Calculated properties

With DFT-PBEsol, we obtain for Ba4AsBr5 in No. 71 a formation energy of -2.1 eV/atom.
With DFT-r2SCAN, we obtain for substitutional nickel on the platinum site (Ni_Pt) in RuPtAl2 in No. 123 (substituted fraction x = 1/8) a density of states within about 0.4 eV of the Fermi level of 0.178 states/eV per atom.
With DFT (LDA), we obtain for a neutral vanadium antisite on the tellurium site (site 5 of 5) in Mo2V2S3Te5 in No. 156 (calculated in a cell of 36 atoms) a density of states within about 0.4 eV of the Fermi level of 0.469 states/eV per atom, a spin polarisation near the Fermi level of -6.03 %, a net spin moment of the cell of 2.609 μB and a largest spin moment on one atom of 0.761 μB.
Calculations on YSiGeTaO8 in No. 119 with DFT-PBEsol yield a hole mass (harmonic mean over directions) of 2.505 m_e, a shear modulus (Hill average) of 87.21 GPa, a Young's modulus (Hill average) of 229.0 GPa, an elastic constant C11 of 370.7 GPa, an elastic constant C12 of 63.94 GPa and an elastic constant C13 of 129.7 GPa.
Experiment gives LaTaN2O (alloy, Imma) a band gap of 2.0 eV (optical measurement). With TM, we obtain for LaTaN2O in No. 57 a calculated smallest direct gap of 1.531 eV.
With DFT-r2SCAN, we obtain for Cu7IrAl8O16 in No. 12 (closely spaced impurity pair) a shortest distance between the two Ir atoms of 2.440 Å.
Calculations on a (100) film of Ta4Rh5 (about 8 Å thick ({110} on the underlying cubic axes), with Co for the outermost Rh) with DFT-HSE06 (remark: doubtful) yield a largest spin moment on one atom of 1.862 μB.
Calculations on Li2SnS2Se in No. 36 with DFT-HSE06 yield a hole mass (harmonic mean over directions) of 0.737 m_e.